Simulation summary

Crystal  Space group  Case  Method  Remark  Result  experimental value
hexagonal ZnS  -  -  DFT (PBE)  -  bulk elastic modulus 69 GPa  bulk modulus = 80 GPa (energy-dispersive x-ray diffraction in a diamond anvil cell)
LuYCo₄  F4̄3m, No. 216  spin-polarized, FM  DFT (PBE)  -  length of lattice vector a 7.114 Å; mass density 9.216 g/cc; mean nearest-neighbour distance 2.654 Å  -
MgGeSi₂N₄  I4̄, No. 82  at 8 GPa  CHGNet 0.3.0 (machine-learned potential)  -  average volume per atom 10.8 A^3/atom  -
pyrochlore Cd₂Sb₂O₇  -  +1% uniaxial strain parallel to [001]  PET-OMAD-S (machine-learned potential)  -  average volume per atom 12.6 A^3/atom  -
In₃La  Pm3̄m, No. 221  -  PET-OMAD-S (machine-learned potential)  -  average volume per atom 26.0 A^3/atom  -
Cd₃Mn₂Te₅  R3̄m, No. 166  -  DFT (PBEsol)  not the ground state  length of lattice vector a 4.140 Å; unit-cell parameter c 51.03 Å; mass density 7.139 g/cc; mean nearest-neighbour distance 2.880 Å; shortest Cd nearest-neighbour distance 2.923 Å; longest Cd–neighbour distance in the first coordination sphere 3.087 Å  -
Cr₂HF  P4̄m2, No. 115  at 3 GPa  DFT (r2SCAN)  not the ground state  electronic density of states near the Fermi level (within about 0.2 eV) 0.709 states/eV per atom; mean carrier speed at the Fermi energy 2.019 10⁵ m/s; spin polarization near the Fermi level 59.13 %; maximum site-projected spin moment 2.751 Bohr magnetons  -
W2S3Se  P3m1  -  PBE+D3(BJ)  -  average volume per atom 18.0 A^3/atom  -
As₂OSe₂  P4/nmm, No. 129  -  PBE+D3(BJ)  -  length of lattice vector a 3.689 Å; unit-cell parameter c 13.59 Å; mass density 5.814 g/cc; mean nearest-neighbour distance 2.351 Å  -
Li₂Mg₄CoAu  R3̄m, No. 166  -  MACE-MPA-0 (machine-learned potential)  without LO-TO splitting  highest optical phonon frequency at Γ 352 1/cm  -
Ag₃Au₅  I4/mmm, No. 139  under biaxial strain of +2% in the (110) plane, other dimensions fixed  DFT (PBE)  -  calculated band gap Eg 0.00 eV  -
MgZnSi2O6  R3  -  DFT (r2SCAN)  doubtful: it includes the strain energy of another functional's geometry  formation energy from the elements -2.71 eV atom⁻¹  -
ScAsO₄  I4̄, No. 82  lattice fixed to that of ScPO₄  revPBE+D3(BJ)-ATM  -  calculated minimum vertical band gap 4.816 eV  -
Mn₂PBr  P6̄m2, No. 187  lattice fixed to that of Cu₂PBr  DFT (PBE)  -  electronic density of states near the Fermi level (within about 0.4 eV) 0.693 states/eV per atom; spin polarization near the Fermi level -42.01 %; maximum site-projected spin moment 4.222 Bohr magnetons  -
HfCo₂  Fd3̄m, No. 227  at 9 GPa  PET-OMAD-S (machine-learned potential)  without LO-TO splitting  highest optical phonon frequency at Γ 359 1/cm  -
KNa₂BN₂  I4/mmm, No. 139  -  RPBE  -  average volume per atom 16.6 A^3/atom  -